Calculations on Sn2SiGe2 (space group Cm) with PET-MAD-S 1.6 (machine-learned potential) yield a formation energy of 0.09 eV/atom.
With r²SCAN, we obtain for substitutional Au on the Ni site (site 3 of 4) in Fe2PdNi9 (space group P4/mmm) (substituted fraction x = 1/36) a density of states within about 0.4 eV of the Fermi level of 0.788 states/eV per atom, a spin polarisation near the Fermi level of -63.73 %, a net spin moment of the cell of 51.05 μB and a largest spin moment on one atom of 3.195 μB.
Calculations on a neutral Ge monovacancy in Na2CdGeO4 (space group I-4) (periodic cell with 40 atoms) with r²SCAN yield a mean outward shift of the defect site's first shell of neighbours of -0.295 Å and a largest shift of a host atom of 0.852 Å.
Calculations on Mo5CuAl2 (space group P-4m2) with GGA-PBEsol yield a density of states within about 0.4 eV of the Fermi level of 0.632 states/eV per atom.
Calculations on CaGa4O7 (space group C2/c) with GW (G0W0@r2SCAN) yield a computed widest gap near the Fermi level of 4.963 eV and a computed gap between filled and empty levels of 4.963 eV.
With r2SCAN+rVV10, we obtain for CaPb4S5 (space group I4/m) a computed widest gap near the Fermi level of 1.376 eV and a computed gap between filled and empty levels of 1.376 eV.
Calculations on LiNb3O8 (lithium triniobate) (space group P2_1/c) with r²SCAN yield a lattice constant a of 7.494 Å, a lattice constant b of 5.025 Å, a lattice constant c of 15.33 Å, a density of 4.987 g/cm³, a mean distance to the nearest neighbour of 1.892 Å and a β of the conventional cell of 107.3 °. Experiment gives it a = 7.456 Å (powder X-ray diffraction, on the paper's own axes).
Calculations on a neutral Ga monovacancy (site 1 of 3) in ZrCu6Ga6 (space group C2/m) (periodic cell with 26 atoms) with HSE yield a density of states within about 0.4 eV of the Fermi level of 0.283 states/eV per atom.
With GGA-PBEsol, we obtain for substitutional F on the B site in CrB-type nickel monoboride (substituted fraction x = 1/12) a density of states within about 0.4 eV of the Fermi level of 0.371 states/eV per atom.
Calculations on Ga substituting for Hg (site 1 of 4) in CdHg4Zn3Te8 (space group Cm) (1 in 12) with HSE (remark: doubtful: it includes the strain energy of another functional's geometry) yield a substitution energy of 0.51 eV.
With SevenNet-l3i5 (machine-learned potential), we obtain for HfTiS4 (space group P2_1) a shear modulus (Hill average) of 37.73 GPa, a Young's modulus (Hill average) of 94.91 GPa, a Poisson's ratio (Hill average) of 0.258, a longitudinal speed of sound in a polycrystal of 4.684 km/s, a transverse speed of sound in a polycrystal of 2.676 km/s and an elastic Debye temperature of 334.0 K.
Calculations on RbGd2CuS4 (space group Cmcm) with GGA-PBEsol yield a largest spin moment on one atom of 6.900 μB.
With GGA-PBEsol, we obtain for Ta substituting for Y (next to 12 Cu, 1 Ga and 3 Y) in Y3Cu8Ga (space group Cm) (1 in 9) a density of states within about 0.4 eV of the Fermi level of 0.578 states/eV per atom.
Calculations on the (0001) surface of La2Pd6P (space group R-3m) (17.0 Å film) with GGA-PBEsol yield a work function of 4.30 eV.
Calculations on a neutral Pd vacancy (4-fold site) in Pd5CuSe8 (space group I-4m2) (28-atom cell, from the pure elements) with r2SCAN+SOC (remark: doubtful: it includes the strain energy of another functional's geometry) yield a formation energy of 0.59 eV.
Calculations on NiPtO3 (space group R-3) with AM05 (remark: not the ground state; doubtful: the gap is so narrow that the bands may be inverted) yield an electron effective mass of 2.37 m_e.